With MEAM (force field), we obtain for MoPt₈ (space group I4/mmm) a minimum optical phonon frequency ω_min at the Γ point (imaginary modes negative) of 89.55 cm^-1.

Calculations on the Sc₂ZnGa (110) surface (space group Fm3̄m) (11.7 Å slab) with N12 yield a work function φ of 3.62 eV.

With HSE, we obtain for the (001) surface of KHSeO3 (space group P-1) (11.7 Å film) a surface energy σ of 0.07 J m⁻².

Calculations on a neutral Pd vacancy (VPd) in Hf₂PdH₂ (space group I4/mmm) (calculated in a cell of 25 atoms) with HSE yield an electronic DOS in a window of about ±0.4 eV centered on the Fermi energy of 0.466 states/eV per atom.

Calculations on Mn on the Ir site (MnIr) in LaTa₂Ir₂ (space group I4/mmm) (site fraction 1/10) with r²SCAN yield a cell parameter a of 4.440 Å, a lattice parameter c of 10.64 Å, an average nearest-neighbor distance at the 5-coordinate dopant site of 2.528 Å and a volume change per atom of -1.251 %.

Calculations on Ti₆Ir₇Al₁₆ (space group Fm3̄m) with r²SCAN (remark: doubtful) yield an electronic DOS in a window of about ±0.4 eV centered on the Fermi energy of 0.496 states/eV per atom.

Calculations on Br substituting for S (site 1 of 3) in AgCu2PS4 (space group Pmn21) (1 in 16) with r²SCAN yield a ΔE_sub of 0.87 eV.

With HSE12, we obtain for Sr₅CaO₆ (space group C2/m) a calculated Eg of 5.28 eV.

With GGA-PBEsol, we obtain for Ge on the In site (GeIn) in fluorite-type PtIn₂ (site fraction 1/16) an electronic DOS in a window of about ±0.4 eV centered on the Fermi energy of 0.418 states/eV per atom.

Calculations on a neutral Mg vacancy (VMg) in MgZrRhCu (space group F4̄3m) (32-atom supercell, referenced to the pure elements) with SOGGA (remark: doubtful: it includes the strain energy of another functional's geometry) yield a formation energy of 2.78 eV.

Calculations on Sn on the Si site (SnSi) in BeAg₂SiTe₄ (space group I4̄) (site fraction 1/4) with r²SCAN+rVV10 yield a ΔE_sub of -0.22 eV.

Calculations on a (001) film of NiFe2Se4 (about 10 Å thick, with S for the outermost Se) with GGA-PBEsol yield an electronic DOS in a window of about ±0.2 eV centered on the Fermi energy of 0.904 states/eV per atom, a spin polarization ratio near the Fermi energy of -10.92 % and a largest local magnetic moment (spin contribution) of 1.908 Bohr magnetons.

With rev-vdW-DF2, we obtain for a substitutional Pd atom (PdAg) in hcp elemental silver (space group P6₃/mmc) (site fraction 1/36) an electronic DOS in a window of about ±0.4 eV centered on the Fermi energy of 0.298 states/eV per atom.

With r²SCAN, we obtain for Nb on the Zr site (NbZr) in Ca₃ZrPd₄ (space group P4/mmm) (site fraction 1/4) an electronic DOS in a window of about ±0.4 eV centered on the Fermi energy of 0.465 states/eV per atom.

With GGA-PBEsol, we obtain for Mg₂Zn₂CdSe₄Te (space group Cm) a mean Zn–neighbor distance (4 nearest neighbors) of 2.490 Å and a mean Cd–neighbor distance (4 nearest neighbors) of 2.630 Å.

Calculations on HfRhCoGa (space group F4̄3m) with GGA-PBEsol yield a volume per atom of 14.2 Å³/atom.

Calculations on the Hf₂ZrSiC₄ (112̄0) surface (space group P3m1) (7.0 Å slab) with HSE yield a VBM depth below vacuum of 3.99 eV.

With r²SCAN, we obtain for vanadium monoboride (space group P2₁/m) a volume per atom of 9.0 Å³/atom. When VB (Cmcm) is measured, the volume is 9.16 Å³/atom (295 K, diffraction).

Calculations on ScNiSi₃ (space group Cmmm) with r²SCAN+rVV10 yield a volume per atom of 15.0 Å³/atom.

With r²SCAN, we obtain for MnCo2NiPt4 (space group Fmm2) a mean Pt–neighbor distance (12 nearest neighbors) of 2.692 Å.

Calculations on Be₃ZnCd₂Se₃Te₃ (space group P31m) with GGA-PBEsol yield a bulk modulus B of 57 GPa.

With LDA, we obtain for Br on the Se site (BrSe) (site 5 of 5) in Zr₂Sn₃S₅Se₅ (space group P3m1) (site fraction 1/15) a calculated occupied-unoccupied gap of 0.000 eV.

Calculations on Hf₂GaC (space group R3̄m) with HSE yield an electronic DOS in a window of about ±0.4 eV centered on the Fermi energy of 0.237 states/eV per atom.

Calculations on the La₅P₄Sb (100) surface (space group C2/m) (18.6 Å slab) with vdW-DF-cx (remark: doubtful: it includes the strain energy of another functional's geometry) yield a surface energy σ of 1.57 J m⁻².